Simulation summary

Ba3Sb2P4 (space group #14) by r2SCAN => computed band gap Eg 0.5 eV
MgTaSbO6 (space group #113) by r2SCAN+rVV10 => computed band gap Eg 2.7 eV
Y2MoN4 (space group #19) by r2SCAN => computed band gap Eg 1.9 eV
KAl2SbO6 (space group Cm) by r2SCAN => computed band gap Eg 4.3 eV
Fe3Pt2 (space group #123) by r2SCAN => computed band gap Eg 0.0 eV
CoBr2 (space group #58) by HSE06 => computed band gap Eg 3.2 eV; vs lab value: CoBr2 (P-3m1): band gap 3.0 eV (film, 1 layer, scanning tunnelling spectroscopy)
VMnH4 (space group #141) by HSE06 => computed band gap Eg 0.0 eV
Cs5KAsI3 (space group P1), no spin by r2SCAN => computed band gap Eg 0.5 eV
PtTiSF6 (space group P-1) by r2SCAN+U+rVV10 => computed band gap Eg 2.2 eV
HgZnAs4 (space group #5) by HSE06 => computed band gap Eg 1.0 eV